Simulation summary

When 3C-SiC in F-43m is calculated with r²SCAN, the shear modulus (Hill average) is 204.4 GPa, the Young's modulus (Hill average) is 471.7 GPa, the elastic constant C11 is 414.2 GPa, the elastic constant C12 is 133.5 GPa, the elastic constant C44 is 263.1 GPa and the Poisson's ratio (Hill average) is 0.154. Experimentally, it has a shear modulus of 168 GPa (β, ZnS type), a Young's modulus of 450 GPa (polycrystal, CVD, average of commercial grades), a C11 of 395 GPa (3C, single crystal), a C12 of 146 GPa (β (zincblende)), a C44 of 256 GPa (zinc blende (3C, beta), quoted earlier experiment) and a Poisson's ratio of 0.16 (β, cubic, polycrystal, chemical vapor deposited).
We ran PET-MAD-S 1.6 (machine-learned potential) on rhombohedral KNa2Sb in R3m and found that its shear modulus (Hill average) is 8.86 GPa, its Young's modulus (Hill average) is 21.41 GPa, its elastic constant C11 is 38.96 GPa, its elastic constant C12 is 8.44 GPa, its elastic constant C13 is 1.04 GPa and its elastic constant C33 is 19.61 GPa.
We ran PET-OMat-S (machine-learned potential) on orthorhombic AuSnSb2 in Cmmm and found that its shear modulus (Hill average) is 12.38 GPa, its Young's modulus (Hill average) is 34.50 GPa, its Poisson's ratio (Hill average) is 0.393, its longitudinal speed of sound in a polycrystal is 2.845 km/s, its transverse speed of sound in a polycrystal is 1.193 km/s and its elastic Debye temperature is 134.4 K.
We ran PET-OMat-S (machine-learned potential) on Cd5ZnSe4Te2 in P3m1 and found that its shear modulus (Hill average) is 14.71 GPa, its Young's modulus (Hill average) is 39.41 GPa, its elastic constant C11 is 59.09 GPa, its elastic constant C12 is 32.22 GPa, its elastic constant C13 is 28.50 GPa and its elastic constant C33 is 73.87 GPa.
We ran GGA-PBEsol on tetragonal CuHg2GaS4 in I-4 and found that its shear modulus (Hill average) is 24.21 GPa, its Young's modulus (Hill average) is 65.32 GPa, its elastic constant C11 is 92.82 GPa, its elastic constant C12 is 63.65 GPa, its elastic constant C13 is 62.09 GPa and its elastic constant C33 is 87.29 GPa.
We ran PET-OMAD-S (machine-learned potential) on orthorhombic GaAl2N3 in Immm and found that its shear modulus (Hill average) is 179.7 GPa, its Young's modulus (Hill average) is 435.6 GPa, its Poisson's ratio (Hill average) is 0.212, its longitudinal speed of sound in a polycrystal is 9.646 km/s, its transverse speed of sound in a polycrystal is 5.830 km/s and its elastic Debye temperature is 933.8 K.
We ran GGA-PBEsol on tetragonal BeHg4Se5 in I-4 and found that its shear modulus (Hill average) is 18.64 GPa, its Young's modulus (Hill average) is 50.31 GPa, its elastic constant C11 is 74.77 GPa, its elastic constant C12 is 42.26 GPa, its elastic constant C13 is 48.66 GPa and its elastic constant C33 is 71.89 GPa.
When trigonal Cu3Ir4Si2 in P-3m1 is calculated with MACE-MPA-0 (machine-learned potential), the shear modulus (Hill average) is 79.52 GPa, the Young's modulus (Hill average) is 215.4 GPa, the elastic constant C11 is 395.8 GPa, the elastic constant C12 is 225.9 GPa, the elastic constant C13 is 175.9 GPa and the elastic constant C33 is 308.6 GPa.
We ran PET-OMAD-S+D3(BJ) (machine-learned potential) on rhombohedral magnesium gallium selenide in R-3m and found that its shear modulus (Hill average) is 20.63 GPa, its Young's modulus (Hill average) is 53.46 GPa, its elastic constant C11 is 84.57 GPa, its elastic constant C12 is 39.95 GPa, its elastic constant C13 is 19.82 GPa and its elastic constant C33 is 70.46 GPa.
When monoclinic ordered BeSn0.5Ge0.5BiAs in C2 is calculated with PET-OMAD-S (machine-learned potential), the shear modulus (Hill average) is 27.64 GPa, the Young's modulus (Hill average) is 70.89 GPa, the Poisson's ratio (Hill average) is 0.282, the longitudinal speed of sound in a polycrystal is 3.732 km/s, the transverse speed of sound in a polycrystal is 2.055 km/s and the elastic Debye temperature is 234.3 K.
We ran SevenNet-l3i5 (machine-learned potential) on trigonal CsAgPbF6 in P312 and found that its shear modulus (Hill average) is 6.13 GPa, its Young's modulus (Hill average) is 16.51 GPa, its elastic constant C11 is 31.61 GPa, its elastic constant C12 is 21.69 GPa, its elastic constant C13 is 12.77 GPa and its elastic constant C33 is 17.47 GPa.
We ran PET-MAD-S 1.6 (machine-learned potential) on trigonal BaMg2P2O8 in P-3 and found that its shear modulus (Hill average) is 25.72 GPa, its Young's modulus (Hill average) is 68.96 GPa, its elastic constant C11 is 115.6 GPa, its elastic constant C12 is 56.96 GPa, its elastic constant C13 is 51.18 GPa and its elastic constant C33 is 101.6 GPa.
When trigonal WTaAl10 in P312 is calculated with PET-OMat-S (machine-learned potential), the shear modulus (Hill average) is 89.97 GPa, the Young's modulus (Hill average) is 212.9 GPa, the elastic constant C11 is 211.8 GPa, the elastic constant C12 is 46.29 GPa, the elastic constant C13 is 64.44 GPa and the elastic constant C33 is 238.7 GPa.
When monoclinic InAl6P4Sb3 in Cm is calculated with GGA-PBEsol, the shear modulus (Hill average) is 35.06 GPa, the Young's modulus (Hill average) is 89.48 GPa, the highest zone-centre vibration of the computed cell is 423.8 cm⁻¹, the Poisson's ratio (Hill average) is 0.276, the Vickers hardness (empirical estimate) is 5.295 GPa and the longitudinal speed of sound in a polycrystal is 5.516 km/s.
When trigonal CsGeO6I in P312 is calculated with SevenNet-0 (machine-learned potential), the shear modulus (Hill average) is 20.16 GPa, the Young's modulus (Hill average) is 51.95 GPa, the elastic constant C11 is 129.4 GPa, the elastic constant C12 is 57.62 GPa, the elastic constant C13 is 12.77 GPa and the elastic constant C33 is 35.66 GPa.
When tetragonal ordered Mg0.75Zn0.25Se in I-42m is calculated with SevenNet-0 (machine-learned potential), the shear modulus (Hill average) is 18.46 GPa, the Young's modulus (Hill average) is 49.18 GPa, the elastic constant C11 is 63.34 GPa, the elastic constant C12 is 41.90 GPa, the elastic constant C13 is 41.59 GPa and the elastic constant C33 is 62.77 GPa.
We ran PET-MAD-S 1.6 (machine-learned potential) on Hf8Ir2AgAu in I4/mmm and found that its shear modulus (Hill average) is 48.32 GPa, its Young's modulus (Hill average) is 129.1 GPa, its highest zone-centre vibration of the computed cell is 167.1 cm⁻¹, its energy of mixing from Hf4IrAu and Hf4IrAg in the P4/mmm structure is -2.725 meV/atom, its Poisson's ratio (Hill average) is 0.336 and its longitudinal speed of sound in a polycrystal is 3.618 km/s.
When Ca3ZnO4 in Cmmm is calculated with GGA-PBEsol, the shear modulus (Hill average) is 57.00 GPa, the Young's modulus (Hill average) is 148.3 GPa, the Poisson's ratio (Hill average) is 0.301, the longitudinal speed of sound in a polycrystal is 6.983 km/s and the transverse speed of sound in a polycrystal is 3.724 km/s.
We ran PET-OMAD-S (machine-learned potential) on orthorhombic V5Cu in Cmmm and found that its shear modulus (Hill average) is 47.09 GPa, its Young's modulus (Hill average) is 129.3 GPa, its Poisson's ratio (Hill average) is 0.374, its longitudinal speed of sound in a polycrystal is 5.794 km/s, its transverse speed of sound in a polycrystal is 2.603 km/s and its elastic Debye temperature is 374.9 K.
When monoclinic BaCa2C3N6 in C2/m is calculated with PET-OMAD-S (machine-learned potential), the shear modulus (Hill average) is 16.48 GPa, the Young's modulus (Hill average) is 45.44 GPa, the highest zone-centre vibration of the computed cell is 2017 cm⁻¹, the Poisson's ratio (Hill average) is 0.379, the longitudinal speed of sound in a polycrystal is 5.364 km/s and the transverse speed of sound in a polycrystal is 2.369 km/s.
We ran GGA-PBEsol on rhombohedral scandia in R-3 and found that its shear modulus (Hill average) is 83.39 GPa, its Young's modulus (Hill average) is 211.1 GPa, its elastic constant C11 is 323.6 GPa, its elastic constant C12 is 125.1 GPa and its elastic constant C13 is 75.17 GPa. As measured, Sc2O3 (Ia-3) has a shear modulus of 90.52 GPa (sonic resonance) and a Young's modulus of 225 GPa (ceramic).
When CsSbS2 in R-3m is calculated with MACE-MPA-0 (machine-learned potential), the shear modulus (Hill average) is 18.27 GPa, the Young's modulus (Hill average) is 47.42 GPa, the elastic constant C11 is 62.75 GPa, the elastic constant C12 is 23.24 GPa, the elastic constant C13 is 26.70 GPa and the elastic constant C33 is 74.04 GPa.
We ran GFN1-xTB (tight binding) on tetragonal Pb4HgTeSe4 in I4/m and found that its shear modulus (Hill average) is 41.27 GPa, its Young's modulus (Hill average) is 106.1 GPa, its elastic constant C11 is 205.6 GPa, its elastic constant C12 is 44.39 GPa, its elastic constant C13 is -0.71 GPa and its elastic constant C33 is 243.5 GPa.
When trigonal Cs2RbBr3 in P-3m1 is calculated with GGA-PBEsol, the shear modulus (Hill average) is 6.06 GPa, the Young's modulus (Hill average) is 15.72 GPa, the elastic constant C11 is 20.54 GPa, the elastic constant C12 is 7.30 GPa and the elastic constant C13 is 10.79 GPa.
When rhombohedral Y2PbSnO6 in R-3 is calculated with GGA-PBEsol, the shear modulus (Hill average) is 50.47 GPa, the Young's modulus (Hill average) is 131.8 GPa, the elastic constant C11 is 220.5 GPa, the elastic constant C12 is 108.8 GPa and the elastic constant C13 is 57.79 GPa.
We ran MACE-MPA-0 (machine-learned potential) on CdCuOS in P4/nmm and found that its shear modulus (Hill average) is 21.22 GPa, its Young's modulus (Hill average) is 56.12 GPa, its elastic constant C11 is 171.0 GPa, its elastic constant C12 is 84.33 GPa, its elastic constant C13 is 19.96 GPa and its elastic constant C33 is 38.03 GPa.
We ran PET-OMat-S (machine-learned potential) on rhombohedral ordered Mg0.25Hg0.25Zn0.5Se in R3m and found that its shear modulus (Hill average) is 19.59 GPa, its Young's modulus (Hill average) is 51.74 GPa, its elastic constant C11 is 75.18 GPa, its elastic constant C12 is 36.29 GPa, its elastic constant C13 is 30.43 GPa and its elastic constant C33 is 88.12 GPa.
We ran GGA-PBEsol on monoclinic ordered Ba2AuAs0.5P0.5 in P2/m and found that its shear modulus (Hill average) is 14.26 GPa, its Young's modulus (Hill average) is 36.74 GPa, its Poisson's ratio (Hill average) is 0.288, its longitudinal speed of sound in a polycrystal is 2.789 km/s and its transverse speed of sound in a polycrystal is 1.521 km/s.
We ran GGA-PBEsol on rhombohedral PbSi4C5 in R3m and found that its shear modulus (Hill average) is 132.5 GPa, its Young's modulus (Hill average) is 321.1 GPa, its elastic constant C11 is 385.3 GPa, its elastic constant C12 is 93.61 GPa, its elastic constant C13 is 65.43 GPa and its elastic constant C33 is 456.0 GPa.
When Sr3La3AlGa2Si3 in C2 is calculated with PET-OMat-S (machine-learned potential), the shear modulus (Hill average) is 26.88 GPa, the Young's modulus (Hill average) is 67.47 GPa, the Poisson's ratio (Hill average) is 0.255, the longitudinal speed of sound in a polycrystal is 4.239 km/s, the transverse speed of sound in a polycrystal is 2.431 km/s and the elastic Debye temperature is 263.8 K.
When rhombohedral AgHg2Ga in R3m is calculated with PET-MAD-S 1.6 (machine-learned potential), the shear modulus (Hill average) is 5.26 GPa, the Young's modulus (Hill average) is 15.26 GPa, the elastic constant C11 is 51.68 GPa, the elastic constant C12 is 45.49 GPa, the elastic constant C13 is 49.05 GPa and the elastic constant C33 is 80.41 GPa.
We ran PET-OMat-S (machine-learned potential) on orthorhombic TaWCN in Pmm2 and found that its shear modulus (Hill average) is 246.8 GPa, its Young's modulus (Hill average) is 603.2 GPa, its Poisson's ratio (Hill average) is 0.222, its longitudinal speed of sound in a polycrystal is 6.778 km/s, its transverse speed of sound in a polycrystal is 4.050 km/s and its elastic Debye temperature is 604.0 K.